DFT results

| compound | space group | system | method | remark | result | measured |
|---|---|---|---|---|---|---|
| copper antimony diselenide (CuSbSe₂) | R3m, rhombohedral | - | LAK | doubtful: it includes the strain energy of another functional's geometry | formation enthalpy -0.03 eV/atom | CuSbSe2 (Pnma): formation enthalpy = -98.4 kJ/mol (at 298 K, by electromotive force measurements) |
| wurtzite MgO | P63mc | +2.25% biaxial strain in the (0001) plane | GGA-PBEsol | doubtful: it relaxed to a cell whose proportions differ from the given one's by over 8% | V/N 10.6 Å3/atom | unstrained MgO (Fm-3m): volume = 9.34 Å³/atom (diffraction) |
| ordered ReSSe₀.₅Te₀.₅ | P3m1, trigonal | - | PBE+D3(BJ) | - | V/N 19.3 Å3/atom | - |
| HfReS₂Te₂ | Imm2, orthorhombic | +2% biaxial strain in the (001) plane | GGA-PBE | - | maximum first-shell Hf–neighbour separation r_max 2.481 Å; strain component in the direction normal to (001) -2.313 % | - |
| Ba2SrTi3O9 | P4mm | +1% biaxial strain in the (100) plane | rigid-ion Morse (force field) | doubtful | strain-induced change in total energy 1.665 meV/atom; half-trace of the in-plane stress tensor (compression negative) 2.094 GPa | - |
| B1 lead sulfide | - | +4.5% uniaxial strain along [110] | PET-OMAD-S (machine-learned potential) | - | V/N 26.0 Å3/atom | unstrained PbS (Fm-3m): volume = 25.91 Å³/atom (150 K, diffraction) |
| ordered GaP₀.₂₅Sb₀.₇₅ | Pmm2, orthorhombic | on the lattice of In4PSb3 | r2SCAN meta-GGA | - | density of states within about 0.2 eV of the Fermi energy 0.025 states/eV per atom; G_VRH 25.63 GPa; VRH Young's modulus 51.73 GPa; ν_VRH 0.009; aggregate compressional wave velocity V_P 3.472 km s⁻¹; shear sound speed (polycrystalline) 2.444 km s⁻¹ | - |
| ScLuO3 | P3m1 | at 10 GPa | SevenNet-0 (machine-learned potential) | without LO-TO splitting | highest Γ-point phonon frequency 578 cm^-1 | - |
| AlInSe₂Te | R3m, rhombohedral | - | PBE+D3(BJ) | - | density of states within about 0.2 eV of the Fermi energy 0.260 states/eV per atom | - |
| Mn₂OTe | R3̄m, rhombohedral | - | GGA-PBEsol | - | average Fermi velocity 2.329 10⁵ m/s; largest local magnetic moment (spin contribution) 3.772 μ_B | - |
| rhombohedral tungsten disulfide | - | - | DFT-LDA | - | G_VRH 54.10 GPa; VRH Young's modulus 129.8 GPa; elastic constant C11 268.4 GPa; elastic constant C12 61.77 GPa; elastic constant C13 19.86 GPa | WS2 (P63/mmc): Young's modulus = 302.4 GPa (monolayer) |
| CrN | I4/mmm | +2% uniaxial strain along [001] | GGA-PBEsol | - | V/N 8.6 Å3/atom | unstrained CrN (Fm-3m): volume = 8.92 Å³/atom (diffraction) |
| InGa3Se3S | P3m1 | +0.8% biaxial strain in the (0001) plane | HSE06@PBE | - | theoretical band-gap energy 1.22 eV | - |
| Cu2O | Pn-3m | +2% uniaxial strain along [110], other dimensions held | DFT-LDA | - | theoretical E_g^dir 0.581 eV | unstrained Cu2O (Pn-3m): band gap = 2.0 eV (0 K) |
| Sn₂PtSe₆ | P3̄m1, trigonal | -1.2% uniaxial strain along [11-20] | PBE+D3(BJ) | - | strain-induced change in total energy 0.999 meV/atom; uniaxial stress (tension positive) -1.156 GPa | - |
| ZrSnS2Se2 | - | sheet | GGA-PBEsol | - | a-axis lattice constant 3.685 Å; b 6.544 Å; average nearest-neighbor distance 2.606 Å; thickness between the outermost atoms 3.234 Å; shortest S–neighbor distance in the first coordination shell 2.550 Å; maximum first-shell S–neighbour separation r_max 2.645 Å | - |
| diiron silicide (Fe₂Si) | P6₃/mmc, hexagonal | - | GGA-PBEsol | - | formation enthalpy -0.34 eV/atom | Fe2Si (phase not stated): formation enthalpy = -77.9 kJ/mol |
| Sc2InAlN4 | C2/m | +4.5% shear strain between [010] and [100] | PET-OMat-S (machine-learned potential) | - | strain-induced change in total energy 5.671 meV/atom; shear component of the stress tensor 3.661 GPa | - |
| Zn2Ta2O7 | C2/m | - | MACE-MPA-0 (machine-learned potential) | - | V/N 14.1 Å3/atom | - |
| Hf3Nb2S10 | I4/mmm | - | SCAN | - | density of states within about 0.4 eV of the Fermi energy 0.652 states/eV per atom | - |
| wurtzite MgTe | P63mc | +2.4% biaxial strain in the (11-20) plane | GW (G₀W₀@PBE) | - | theoretical E_g^dir 3.257 eV | unstrained MgTe (β, wurtzite, P63mc): band gap = 3.49 eV (direct) |
| Si2GeSn | P-4m2 | - | GFN1-xTB (tight binding) | - | V/N 24.9 Å3/atom | - |
| ordered Fe₂As₀.₅P₀.₅ | P4mm, tetragonal | +2.4% biaxial strain in the (001) plane | GGA-PBEsol | - | density of states within about 0.4 eV of the Fermi energy 1.000 states/eV per atom; largest local magnetic moment (spin contribution) 2.146 μ_B; half-trace of the in-plane stress tensor (compression negative) 5.833 GPa | - |
| quartz-type germanium dioxide | - | +1.5% uniaxial strain along [11-20], other dimensions held | MACE-MPA-0 (machine-learned potential) | - | strain-induced change in total energy 0.621 meV/atom; uniaxial stress (tension positive) 0.931 GPa | - |
| TiAgAl₂ | P3m1, trigonal | on the lattice of TiNiAl2 | BLYP | - | theoretical band-gap energy 0.00 eV | - |
| Cd₂CuO₃ | Immm, orthorhombic | +0.5% biaxial strain in the (100) plane | GGA-PBE | - | density of states within about 0.2 eV of the Fermi energy 0.138 states/eV per atom | - |
| MgCeRu2O6 | R32 | at 2 GPa | r2SCAN meta-GGA | - | theoretical band-gap energy 0.00 eV | - |
| In₂BN₂As | Imm2, orthorhombic | - | PET-MAD-S 1.6 (machine-learned potential) | - | V/N 14.8 Å3/atom | - |
| BaBiO2Br | I4mm | -1% uniaxial strain along [110] | GGA-PBEsol | - | strain-induced change in total energy 0.787 meV/atom; uniaxial stress (tension positive) -1.046 GPa | - |
| ordered HgS₀.₂₅Se₀.₅Te₀.₂₅ | P3m1, trigonal | - | LAK | doubtful: it includes the strain energy of another functional's geometry | formation enthalpy 0.00 eV/atom | - |
| Bi₅SbS₉ | - | 2D sheet | optB88-vdW | - | CBM effective mass 0.16 m0 | - |
| wurtzite zinc sulfide | P6₃mc, hexagonal | - | MACE-MPA-0 (machine-learned potential) | - | elastic constant C44 26.19 GPa; ν_VRH 0.304; aggregate compressional wave velocity V_P 5.238 km s⁻¹; shear sound speed (polycrystalline) 2.780 km s⁻¹; Debye temperature from elastic constants 339.2 K | C44 = 28.6 GPa, Poisson's ratio = 0.31 (single crystal); ZnS (phase not stated): Debye temperature = 315 K; ZnS (sphalerite, F-43m): longitudinal speed of sound = 5.31 km/s, transverse speed of sound = 2.56 km/s (mean value for mineral) |